Simulation summary

BiScTe3 (P21/m) by r2SCAN+rVV10 => volume 33.6 Å³/atom
L10 PdCd by r2SCAN+rVV10 => volume 16.6 Å³/atom [measured: volume = 16.64 Å³/atom (diffraction)]
Heusler Rh2MnGe (Fm-3m) by r2SCAN meta-GGA => volume 13.8 Å³/atom
GdGaO2 (#59) by r2SCAN meta-GGA => volume 18.4 Å³/atom
cubic BaBiO3 (#225) by r2SCAN meta-GGA => volume 16.7 Å³/atom [measured: volume = 16.90 Å³/atom (diffraction)]
TiIn2C (#63) by r2SCAN meta-GGA => volume 18.3 Å³/atom
Mn2Ni2SbAs (#122) by r2SCAN meta-GGA => volume 15.9 Å³/atom
Zn2InO4 (#2) by r2SCAN+rVV10 => volume 12.8 Å³/atom
Zr2PtSb4 (P21/m) by r2SCAN+rVV10 => volume 22.8 Å³/atom
SnOS (#147) by r2SCAN+rVV10 => volume 18.4 Å³/atom
Sr4O3 (#129) by r2SCAN meta-GGA => volume 21.6 Å³/atom
SrGa2GeSiO8 (P21/c) by r2SCAN meta-GGA => volume 14.3 Å³/atom
KBC2O6 (#122) by HSE06 hybrid DFT => volume 13.6 Å³/atom
AuSbO (P-1) by r2SCAN+rVV10 => volume 19.1 Å³/atom
ScMo2N3 (P1), no spin by r2SCAN meta-GGA => volume 11.1 Å³/atom
Pb3(AsO4)2 (#15) by r2SCANh => volume 15.4 Å³/atom [measured: Pb3(AsO4)2 (P21/c): volume = 15.04 Å³/atom (diffraction)]